LaYCu2In6 intermetallic (Amm2, no. 38) was studied in MACE-MPA-0 (machine-learned potential), where its average volume per atom equals 24 Å³ per atom.
Within PBEsol, Al1 As2 In3 P2 (Cmm2, no. 35) is found to have a lowest zone-centre optic mode frequency (negative when imaginary) of 53.66 cm-1, a direction-averaged lattice contribution to the thermal conductivity at 300 K of 16.82 W m⁻¹ K⁻¹ and an isotopically pure lattice thermal conductivity κ_pure at 300 K, averaged over x, y and z of 16.85 W m⁻¹ K⁻¹.
Within PET-OMat-S (machine-learned potential), CuNbGe (copper niobium germanide) (I4/mmm, no. 139) is found to have a bulk elastic modulus of 154 GPa.
Within HISS+SOC, Ba2SrMg intermetallic (F-43m, no. 216) is found to have an average volume per atom of 49 Å³ per atom.
Ga2Al3O8 (gallium aluminum oxide) (C2/m, no. 12) (+2% (010) biaxial strain) was studied in r2SCAN, where its longest center-to-vertex distance in the Al coordination polyhedron equals 1.975 Å and its strain along the (010) plane normal equals -1.169 %.
ZnY2ScN (zinc yttrium scandium nitride) (P4/mmm, no. 123) was studied in PET-OMAD-S (machine-learned potential) (remark: without LO-TO splitting), where its ω_max(Γ) equals 459 cm-1.
In the lab, CaBr2 (Pnnm) shows a formation enthalpy of -682.8 kJ/mol, or -2.359 eV/atom. Within MS-B86bl, CaBr2 (calcium bromide) (Fm-3m, no. 225) is found to have a ΔE_f of -2.0 eV per atom.
Within LDA, Al2 N1 P1 (R3m, no. 160) is found to have a ΔE_f of -0.9 eV per atom.
In2Al5P7 (indium aluminum phosphide) (R3m, no. 160) was studied in r²SCAN+D4, where its average electron effective mass equals 0.34 mₑ.
Within EAM (force field), Au (Fm-3m, no. 225) (under uniaxial strain of +3% in the [001] direction, other dimensions fixed) is found to have a strain energy of 10.10 meV atom⁻¹ and a longitudinal stress in uniaxial tension (+) or compression (−) of 6.524 GPa.
Al5 As1 Ga1 P5 (Cm, no. 8) was studied in r2SCAN, where its unit-cell parameter a equals 16.96 Å, its lattice constant b equals 3.897 Å, its unit cell dimension c equals 7.794 Å, its crystal density equals 2.878 g/cm³, its average nearest-neighbor distance equals 2.375 Å and its conventional unit-cell parameter β equals 103.3 °.
RbKZnO2 (I4mm) was studied in PBEsol+U, where its computed minimum direct band gap equals 1.884 eV.
Within PBEsol, CaVO2 (R-3m) (remark: not the ground state; without LO-TO splitting) is found to have an ω_max(Γ) of 457 cm-1.
In the lab, unstrained KTaO3 (Pm-3m) shows a smallest direct gap of 4.15 eV (295 K, spectroscopic ellipsometry). Within HLE16, KTaO3 (Pm-3m) (+3.6% shear strain between [001] and [110]) is found to have a computed minimum direct band gap of 2.641 eV.
Within PET-OMat-S+D3(BJ) (machine-learned potential), Ba1 In2 Se3 Te1 (C2, no. 5) (-2% (100) biaxial strain) is found to have an average volume per atom of 31 Å³ per atom.
Rh5Cu intermetallic (P4/mmm, no. 123) was studied in r²SCAN+SOC, where its average volume per atom equals 13 Å³ per atom.
SnPbAuI7 (P1) was studied in r2SCAN, where its lowest zone-centre optic mode frequency (negative when imaginary) equals 18.80 cm-1.
Within PET-OMat-S (machine-learned potential), Fe4Al3 intermetallic (I4/mmm, no. 139) (+4.5% uniaxial strain parallel to [001]) (remark: without LO-TO splitting) is found to have an ω_max(Γ) of 345 cm-1.
ScV2N2 (Immm) was studied in MACE-MPA-0 (machine-learned potential), where its VRH shear modulus G equals 87.67 GPa, its E_VRH equals 224.2 GPa, its Poisson's ratio (Voigt–Reuss–Hill average) equals 0.279, its longitudinal sound velocity v_l (polycrystalline) equals 7.526 km/s, its transverse acoustic velocity v_T in polycrystalline form equals 4.170 km/s and its θ_D from elastic constants equals 612.4 K.
CrFePd8Au2 intermetallic (Fmmm, no. 69) was studied in PBEsol+DMFT (remark: not the ground state), where its largest paramagnetic-state d-shell local moment at long times equals 4.211 Bohr magnetons and its maximum short-time (τ = 0) d-shell moment equals 4.321 Bohr magnetons.
Within r2SCAN, RuPtO4 (ruthenium platinum oxide) (Cmmm, no. 65) (under 4 GPa) is found to have a longest center-to-vertex distance in the Ru coordination polyhedron of 1.972 Å and a volumetric change of -1.440 %.
Hf2ZrS6 (Cm) (+2% uniaxial strain along [100]) was studied in r²SCAN0, where its average volume per atom equals 23 Å³ per atom.
Y4PbGe7 (yttrium lead germanide) (Cm, no. 8) was studied in r2SCAN, where its average volume per atom equals 23 Å³ per atom.
TaPt2 intermetallic (Cmcm, no. 63) was studied in PBEsol, where its EPC constant λ equals 0.348 and its mean free path of electrons at 300 K equals 8.059 nm.